- Pb2SnGe [P-4m2], -3% uniaxial strain along [110]: LAK mean atomic volume 38 Å^3/atom
- rhombohedral PbLa2TiO6 [R-3]: r²SCAN mean atomic volume 15 Å^3/atom
- PtCoFe6 [R-3m]: GGA-PBEsol mean atomic volume 12 Å^3/atom
- trigonal Si7C [P3m1]: GFN1-xTB (tight binding) mean atomic volume 19 Å^3/atom
- orthorhombic TaW2Nb [Pmmm]: GGA-PBE mean atomic volume 17 Å^3/atom
- BaSrTi2O6 [Imm2]: SevenNet-0 (machine-learned potential) mean atomic volume 13 Å^3/atom
- α-Sr2VO4 [I4/mmm], biaxially strained by -1.5% in the (110) plane: GGA-PBEsol mean atomic volume 13 Å^3/atom; vs experimental value: unstrained Sr2VO4 (I4/mmm): volume = 13.22 Å³/atom (diffraction)
- monoclinic MgSn2O3 [P2_1/m], -1.2% strain applied along the [010] axis: PBE+D3(BJ) mean atomic volume 17 Å^3/atom